compound  space group  case  experiment  functional  mean atomic volume [Å^3/atom]
hexagonal W2AlN  P6_3/mmc  -  -  DFT (PBE)  13.0
hexagonal MoP  -  -2% uniaxial strain along [11-20]  unstrained MoP (P-6m2): volume 14.35 Å³/atom (diffraction)  DFT-LDA  13.8
rhombohedral In2GaAlP4  R3m  +1.2% uniaxial strain along [11-20]  -  GFN1-xTB (tight binding)  24.0
cubic Au3Cd  Pm-3m  at 12 GPa  Au3Cd (P4/mmm) at ambient pressure: volume 17.46 Å³/atom (diffraction)  SCAN  16.4
scheelite-type AgTcO4  I4_1/a  -  volume 13.84 Å³/atom (100 K, diffraction)  r2SCAN meta-GGA  13.5
monoclinic Al4PAs2Sb  Pm  -1.5% biaxial strain in the (010) plane  -  PET-OMAD-S (machine-learned potential)  23.2
rhombohedral AgIn  R-3m  -  -  DFT-LDA  19.2
orthorhombic MgMnF4  Cmmm  +1% uniaxial strain along [010]  -  PET-OMat-S (machine-learned potential)  12.7
B2 PtAl  Pm-3m  -  -  optB88-vdW  15.1
orthorhombic Pd2GeSi  Pmn2_1  +1.5% uniaxial strain along [001]  -  DFT (PBEsol)  15.2
rhombohedral BaZnF4  R-3m  -  BaZnF4 (Cmc21): volume 14.85 Å³/atom (295 K, diffraction)  PET-MAD-S 1.6 (machine-learned potential)  14.9
monoclinic Cd6SSe3Te2  C2/m  -  -  PET-MAD-S 1.6 (machine-learned potential)  24.4